WHfO4 (Pnc2)
functional: DFT-LDA
DOS within ~0.4 eV of EF: 0.572 states/eV per atom

Gd₂O₃ (P-4m2, No. 115)
functional: rigid-ion Morse (force field)
average volume per atom: 17.7 Å³/atom
measured: Gd2O3 (Ia-3): volume = 15.80 Å³/atom (293 K, diffraction)

Ge₂ZrNbO₆ (Amm2, No. 38)
functional: r2SCAN meta-GGA
formation energy: -2.22 eV atom⁻¹

ZrGeO4 (I-4m2), at 6 GPa
functional: GW (G₀W₀@PBE)
computed Eg^dir: 5.604 eV

Pt₆Ge₂Si (P-6, No. 174)
functional: GGA-PBEsol
formation energy: -0.47 eV atom⁻¹

CaAl2HfO6 (Imm2)
functional: GGA-PBE
average volume per atom: 10.2 Å³/atom

MgZnW2O8 (P2)
functional: PET-OMAD-S (machine-learned potential)
average volume per atom: 11.0 Å³/atom

hcp Mg (P6₃/mmc, No. 194), +2.25% uniaxial strain parallel to [11-20]
functional: PBE+D2
remark: doubtful
strain energy: -0.050 meV/atom

YSc₂In₂N₅ (Imm2, No. 44), -0.8% (001) biaxial strain
functional: GGA-PBE
computed Eg^dir: 1.203 eV

GaAlN₂ (R3m, No. 160), R3m ordering, 12% unlike pairs
functional: PBEsol0
remark: doubtful: it includes the strain energy of another functional's geometry
ΔE relative to the R3m ordered structure (38% unlike pairs): 1.266 meV/atom

HfMoAs₂O₂ (C2/m, No. 12)
functional: r2SCAN meta-GGA
average volume per atom: 16.4 Å³/atom

InAl₃N₄ (P3m1, No. 156), -1% (0001) biaxial strain
functional: PET-MAD-S 1.6 (machine-learned potential)
strain energy: 2.851 meV/atom
mean in-plane stress σ∥ (positive = tensile): -3.978 GPa